DFT results

Crystal	Symmetry	System	expt.	Functional	Remark	Result
BiTaS2Se2	Cm	+3% uniaxial strain along [010], other dimensions held	-	GGA-PBE	-	density of states within about 0.2 eV of the Fermi energy 0.253 states/eV per atom
InGaO3 (indium gallium oxide)	Cm	-3% biaxial strain in the (100) plane	unstrained InGaO3 (P63/mmc): volume 11.42 Å³/atom (diffraction)	PET-OMAD-S (machine-learned potential)	-	atomic volume 11.9 Å³ per atom
Mg-Cu-Cd compound Mg2CuCd	Fm-3m	on the lattice of Mg2AuCd	-	GGA-PBEsol	-	mean distance to the closest neighbouring atom 2.884 Å; average distance from the Cu site to its 8 nearest neighbors 2.884 Å
ordered Hf1.5Zr1.5AlN	Amm2	+1.2% biaxial strain in the (100) plane	-	GGA-PBEsol	-	lattice parameter a 8.806 Å; b lattice parameter 3.350 Å; lattice constant c 11.51 Å; theoretical density 8.719 g/cc; mean distance to the closest neighbouring atom 2.368 Å; shortest center-to-vertex distance in the N coordination polyhedron 2.221 Å
ordered W0.5Mo0.5S2	-	2D form	-	PW91	-	electron affinity χ 4.20 eV
EuAl2B2O7	R-3c	-	-	PBE+U	-	E_f -3.25 eV per atom
Mg7MnAs4 (magnesium manganese arsenide)	P-42m	at 3 GPa	-	r2SCAN+rVV10	doubtful	magnetic moment per atom 0.16 μ_B/atom
Ba2LaVO6 (barium lanthanum vanadium oxide)	I4/m	-	-	PET-OMat-S (machine-learned potential)	-	min. optical phonon freq. at Γ (imag. as negative) 35.63 cm⁻¹
SrTiO3 (strontium titanium oxide)	R3m	-	SrTiO3 (cubic perovskite, Pm-3m): smallest direct gap 3.75 eV	GW (G₀W₀@PBE)	-	calculated smallest valence-to-conduction band gap at the same k-point 4.219 eV
ordered Hf0.75Ti0.25S0.25Se1.75	-	2D form, +1% biaxial strain in its plane	-	GGA-PBEsol	-	electron affinity χ 5.33 eV
RuCoAl2	Fm-3m	-	-	GGA-PBEsol	-	elastic Debye temperature θD 583.9 K
YIn2AlN4 (yttrium indium aluminum nitride)	Pmm2	-	-	GGA-PBE	-	atomic volume 12.5 Å³ per atom
Au-Ga-Al compound AuGaAl	F-43m	+1.5% biaxial strain in the (001) plane	-	GGA-PBEsol	-	theoretical density 8.857 g/cc; mean distance to the closest neighbouring atom 2.616 Å; shortest center-to-vertex distance in the Ga coordination polyhedron 2.616 Å; maximum distance from Ga to its first-shell neighbors 2.616 Å; strain perpendicular to the (001) plane -2.102 %
HfSSe	P3m1	+0.5% biaxial strain in the (0001) plane	-	PET-OMAD-S+D3(BJ) (machine-learned potential)	-	atomic volume 21.5 Å³ per atom
BaZrIr6Si4	P6/mmm	-	-	GGA-PBE	-	theoretical density 12.30 g/cc; mean distance to the closest neighbouring atom 2.567 Å; lattice parameter a 5.595 Å; lattice constant c 7.441 Å; average distance from the Ba site to its 20 nearest neighbors 3.378 Å
ordered Ba0.5Ca0.5F2	R-3m	+0.75% biaxial strain in the (11-20) plane	-	GGA-PBEsol	-	atomic volume 16.5 Å³ per atom
Ca3Ag3SbPAs	P-6	-0.5% biaxial strain in the (0001) plane	-	GGA-PBEsol	-	lattice parameter a 7.122 Å; lattice constant c 4.321 Å; theoretical density 5.874 g/cc; mean distance to the closest neighbouring atom 2.780 Å; shortest center-to-vertex distance in the Sb coordination polyhedron 2.802 Å; maximum distance from Sb to its first-shell neighbors 3.109 Å
Pt-Ag-Pb compound PtAgPb	Imma	+2.25% shear strain between [010] and [100]	-	GGA-PBE	-	density of states within about 0.2 eV of the Fermi energy 0.656 states/eV per atom; E_strain 0.457 meV per atom; τ_shear 0.313 GPa
ScNiO3	P4mm	on the lattice of ScFeO3	-	GGA-PBEsol	-	magnetic moment per atom 0.21 μ_B/atom
Pd-Ni compound PdNi7	P2/m	-1.5% biaxial strain in the (001) plane	-	GGA-PBEsol	-	magnetic moment per atom 0.58 μ_B/atom
Ga-Sn compound GaSn	P63/mmc	-	-	GGA-PBE	-	min. optical phonon freq. at Γ (imag. as negative) 83.12 cm⁻¹
rock-salt VN	Fm-3m	-	VN (Fm-3m): bulk modulus 267.7 GPa (film, from elastic constants measured by line-focus acoustic microscopy)	LDA	-	K0 354 GPa
ordered ZnS0.5Se0.5	P-4m2	-	-	GGA-PBEsol	-	atomic volume 20.7 Å³ per atom
AuAgSe	Pmmm	at 15 GPa	-	PBEsol+D3(BJ)	-	atomic volume 19.3 Å³ per atom
K2CuAs (potassium copper arsenide)	Cmcm	-	-	GGA-PBE	-	maximum distance from Cu to its first-shell neighbors 2.357 Å
Mg4HfTiO8	P2221	+1.6% biaxial strain in the (001) plane	-	r²SCAN	-	calculated electronic band gap 4.06 eV
Ta5C6 (tantalum carbide)	P63/mcm	-	-	GGA-PBE	-	density of states within about 0.4 eV of the Fermi energy 0.314 states/eV per atom
ordered W0.5Mo0.5O3	P21/m	+2% biaxial strain in the (001) plane	-	rev-vdW-DF2	-	maximum distance from O to its first-shell neighbors 2.121 Å; strain perpendicular to the (001) plane -2.874 %
ordered Hg0.5Zn0.5S0.5Te0.5	P3m1	at 6 GPa	-	GGA-PBEsol	-	calculated electronic band gap 0.00 eV
ordered Zn0.5Hg0.5Se0.5Te0.5	Pmm2	+3% biaxial strain in the (001) plane	-	PET-MAD-S 1.6+D3(BJ) (machine-learned potential)	-	atomic volume 28.9 Å³ per atom
La4TiCAs4	P-6m2	at 4 GPa	-	GGA-PBEsol	-	ΔV/V0 -6.633 %
hexagonal close-packed Mo	-	-	-	r²SCAN	-	density of states within about 0.2 eV of the Fermi energy 1.176 states/eV per atom; Fermi-surface average of vF 5.406 10⁵ m/s; energy relative to fcc 15.57 meV per atom